Computed values

Task: estimate the PET-MAD-S 1.6 (machine-learned potential) result for Y₂AuMg intermetallic [Fm3̄m, cubic] (cell parameters taken from Y₂AuZn).
Answer: longitudinal speed of sound in a polycrystal 3.972 km/s, transverse speed of sound in a polycrystal 1.873 km/s and elastic Debye temperature 221.3 K

Q: What does r²SCAN+D3(BJ) give for C8H18N2O4 [C2/m] (at 2 GPa) (remark: without LO-TO splitting)?
A: The highest zone-center phonon is 3162 cm⁻¹.

Task: estimate the revTPSS result for the vanadium molybdenum carbide V₃MoC₄ [Imma, orthorhombic].
Answer: density of states within about 0.4 eV of the Fermi level 0.568 states/eV per atom

Q: What does DFT-r2SCAN give for TaRhNi₄ intermetallic [F4̄3m, cubic] (under biaxial strain of +2% in the (111) plane)?
A: The density of states within about 0.2 eV of the Fermi level is 1.053 states/eV per atom, the energy relative to the unstrained cell is 12.78 meV/atom and the mean in-plane stress, positive in tension is 8.185 GPa.

Task: estimate the vdW-DF2 result for the rubidium silver thallium fluoride Rb₂AgTlF₆ [Fm3̄m, cubic].
Answer: theoretical smallest direct gap 0.421 eV

Q: What does GLLB-SC give for InGaSSe [Pmn21] (+2% biaxial strain in the (001) plane)?
A: The electron effective mass is 0.45 electron masses.

Q: What does DFT-HSE06 give for HfPr₂N₂S₂ [I4/mmm, tetragonal]?
A: The magnetic moment is 0.57 μB per atom.

Q: What does DFT-r2SCAN give for MgHgSe2 [P-4m2]?
A: The volume is 27.9 Å³ per atom.

Q: What does r²SCAN+D3(BJ) give for the copper tin oxide CuSnO₂ [Imma, orthorhombic] (remark: not the ground state)?
A: The magnetic moment is 0.25 μB per atom.

Task: estimate the DFT-HSE06 result for Li4Sr4As3P [Pm].
Answer: theoretical band gap 1.78 eV

Q: What does vdW-DF-cx give for Hf₃S₅Te [P3m1, trigonal]?
A: The theoretical band gap is 0.00 eV.

Q: What does DFT-HSE06 give for Ag2In2STe3 [C2] (at 6 GPa)?
A: The theoretical smallest direct gap is 1.452 eV.

Task: estimate the Stillinger-Weber (force field) result for ordered Hg₀.₇₅Zn₀.₂₅Te [Amm2, orthorhombic].
Answer: volume 32.3 Å³ per atom

Task: estimate the DFT-HSE06 result for ZrTa3 [Fm-3m].
Answer: theoretical band gap 0.00 eV

Task: estimate the rVV10 result for C₁₄H₁₂CoN₂O₁₀ [P1̄, triclinic] (at a pressure of 4 GPa) (remark: doubtful: it relaxed to a cell whose proportions differ from the given one's by over 8%).
Answer: largest spin moment on one atom 0.496 μB

Task: estimate the DFT-r2SCAN result for the zirconium nitride Zr₃N [P6₃22, hexagonal].
Answer: formation energy -1.05 eV per atom

Task: estimate the rev-vdW-DF2 result for the tin niobium molybdenum sulfide SnNbMoS₆ [P3m1, trigonal].
Answer: volume 19.7 Å³ per atom

Q: What does DFT-HSE06 give for NbCu₂ intermetallic [I4/mmm, tetragonal]?
A: The theoretical band gap is 0.00 eV.

Q: What does TASK give for the potassium scandium niobium oxide KSc₂NbO₆ [R3, rhombohedral]?
A: The theoretical band gap is 4.55 eV.

Q: What does DFT-r2SCAN give for the niobium vanadium molybdenum silicide NbV₃Mo₂Si₂ [Pmm2, orthorhombic] (+1.5% axial strain in the [010] direction)?
A: The longest distance from Mo to its first shell of neighbours is 2.948 Å and the mean transverse strain is -0.339 %.

Q: What does PET-MAD-S 1.6 (machine-learned potential) give for the lanthanum palladium aluminum silicide La₂Pd₄Al₃Si [P4̄m2, tetragonal] (under biaxial strain of +0.8% in the (100) plane)?
A: The energy relative to the unstrained cell is 1.242 meV/atom and the mean in-plane stress, positive in tension is 1.272 GPa.

Q: What does AM05 give for the hafnium niobium fluoride HfNbF₆ [P4/mmm, tetragonal] (P4/mmm configuration, 33% heteroatomic pairs)?
A: The volume is 17.5 Å³ per atom.

Q: What does rev-vdW-DF2 give for niobium pentaiodide (NbI₅) [P1̄, triclinic] (at a pressure of 6 GPa)?
A: The volume is 30.7 Å³ per atom.
Measurements on NbI5 (P-1) at ambient pressure find a volume of 37.95 Å³/atom (diffraction).

Task: estimate the DFT-r2SCAN result for Yb3Ag2HgGe3 [Imm2] (remark: doubtful: the average over energy may be far from the value at the Fermi level itself, and can even change the other way).
Answer: density of states within about 0.4 eV of the Fermi level 4.442 states/eV per atom

Q: What does DFT-PBEsol give for Ga₆As₃P₂Sb [Cm, monoclinic] (+2% axial strain in the [001] direction)?
A: The volume is 23.1 Å³ per atom.

Task: estimate the DFT-r2SCAN result for the niobium vanadium nitride NbVN₂ [Imm2, orthorhombic].
Answer: density of states within about 0.4 eV of the Fermi level 0.177 states/eV per atom

Q: What does DFT-r2SCAN give for CrAu₄ intermetallic [I4/m, tetragonal] (two-up, one-down spin sequence)?
A: The density of states within about 0.4 eV of the Fermi level is 0.387 states/eV per atom, the spin polarisation near the Fermi level is 8.25 %, the largest spin moment on one atom is 3.805 μB and the energy relative to the parallel start is -26.17 meV per Cr atom.
In experiments on CrAu4 (Au4X structure, I4/m), the ordered moment is 3.2 μB (for Cr, literature magnetic measurement).

Task: estimate the DFT-HSE06 result for TaNbPt intermetallic [Fmmm, orthorhombic].
Answer: volume 17.5 Å³ per atom

Q: What does HSE06@PBE give for AuCl3 [P21/c]?
A: The theoretical band gap is 2.45 eV.

Task: estimate the TASK result for PbZnS2O8 [P-3] (on the lattice of BaZnS2O8) (remark: doubtful).
Answer: hole mass (harmonic mean over directions) 2.270 m_e

Task: estimate the PET-MAD-S 1.6+D3(BJ) (machine-learned potential) result for C₅H₃Cl₂N [Fmm2, orthorhombic].
Answer: volume 13.8 Å³ per atom

Q: What does DFT-PBEsol give for Mn₅Cu intermetallic [Cmmm, orthorhombic]?
A: The bulk modulus is 171 GPa.